DFT results

- LiGa(SeO3)2 (I-42d): r2SCAN mean atomic volume 13.8 Å³/atom [experiment: volume 13.65 Å³/atom (173 K, diffraction)]
- CrF3 (Pnma): r2SCAN+U mean atomic volume 11.9 Å³/atom
- Ba8Ni2Cu (C2/m): r2SCAN mean atomic volume 47.9 Å³/atom
- tetragonal W5Si3: r2SCAN mean atomic volume 14.3 Å³/atom
- Sr2AgAu (P21/m): r2SCAN mean atomic volume 30.4 Å³/atom
- Cm4Zr3TiO14 (R-3m): r2SCAN mean atomic volume 13.5 Å³/atom
- K3Ag2Br7 (I4/mmm): r2SCAN+rVV10 mean atomic volume 31.1 Å³/atom
- C17H15N3 (P-1): r2SCAN+rVV10 mean atomic volume 8.8 Å³/atom